{"compound": "Ag2CoSn", "space_group": "No. 129", "method": "PBEsol", "density of states within about 0.2 eV of the Fermi energy [states/eV per atom]": 0.471}
{"compound": "Ru7Rh2Pt5", "space_group": "No. 156", "system": "(10-10) in-plane biaxial strain of +0.8%", "method": "PBEsol", "density of states within about 0.4 eV of the Fermi energy [states/eV per atom]": 1.185, "strain-induced change in total energy [meV atom⁻¹]": 2.905, "mean in-plane stress σ_∥ (positive = tensile) [GPa]": 4.216}
{"compound": "Nb2CN", "space_group": "No. 6", "system": "(100) in-plane biaxial strain of -3%", "method": "PBEsol", "V/N [Å³ per atom]": 10.4}
{"compound": "In6GaP7", "space_group": "R3m", "method": "GFN1-xTB (tight binding)", "lowest zone-centre optic mode frequency (negative when imaginary) [1/cm]": 28.16}
{"compound": "Mg4As2O9", "space_group": "No. 147", "system": "pressurized to 4 GPa", "method": "PBE", "cell length a [angstrom]": 5.038, "unit-cell edge length c [angstrom]": 13.51, "density [g/cm3]": 4.374, "mean NN distance [angstrom]": 1.885, "min. As–1NN distance [angstrom]": 1.773, "largest As–ligand distance in the first coordination shell [angstrom]": 1.942}
{"compound": "paraelectric LiNbO3", "system": "pressurized to 4.5 GPa", "method": "PBEsol", "remark": "doubtful", "orientationally averaged effective hole mass (harmonic average) [mₑ]": 1.694}
{"compound": "NaCu2", "space_group": "Fd-3m", "method": "PBEsol", "formation energy from the elements [eV atom⁻¹]": 0.16}
{"compound": "TiMoN2", "space_group": "No. 194", "system": "pressurized to 8 GPa", "method": "r2SCAN", "V/N [Å³ per atom]": 9.6}
{"compound": "face-centered cubic Sb", "method": "PBE+D3", "density of states within about 0.2 eV of the Fermi energy [states/eV per atom]": 0.703, "avg. Fermi velocity v_F [10⁵ m/s]": 13.79}
{"compound": "Cr3Si-type Nb3Sb", "system": "(111) in-plane biaxial strain of -1%", "method": "PBEsol", "V/N [Å³ per atom]": 17.8, "measured": "unstrained Nb3Sb (Pm-3n): volume 18.19 Å³/atom (diffraction)"}
{"compound": "GaAlBN3", "space_group": "No. 156", "system": "pressurized to 1.5 GPa", "method": "PBE", "ΔV/V [%]": -0.702}
{"compound": "InCuS2", "space_group": "P3m1", "method": "PBEsol", "formation energy from the elements [eV atom⁻¹]": -0.43, "measured": "InCuS2 (I-42d): formation enthalpy -222 kJ/mol (give or take 0.034, from 902 to 1,110 K, by Knudsen-cell mass spectrometry)"}
{"compound": "Sr2MnFeO6", "space_group": "No. 123", "system": "(001) in-plane biaxial strain of +1.5%", "method": "PBEsol", "remark": "doubtful", "density of states within about 0.2 eV of the Fermi energy [states/eV per atom]": 0.246, "spin polarization P close to the Fermi level [%]": 30.66}
{"compound": "Li2TaNbO6", "space_group": "No. 146", "method": "PW91", "calculated band gap E_g [eV]": 3.37}
{"compound": "GeSiCSn", "space_group": "No. 31", "method": "r2SCAN", "density of states within about 0.2 eV of the Fermi energy [states/eV per atom]": 0.259}
{"compound": "ZnSe", "space_group": "P63/mmc", "method": "PBEsol+D3(BJ)", "remark": "doubtful: it includes the strain energy of another functional's geometry", "energy difference ΔE with respect to the zincblende phase [meV atom⁻¹]": 219.9}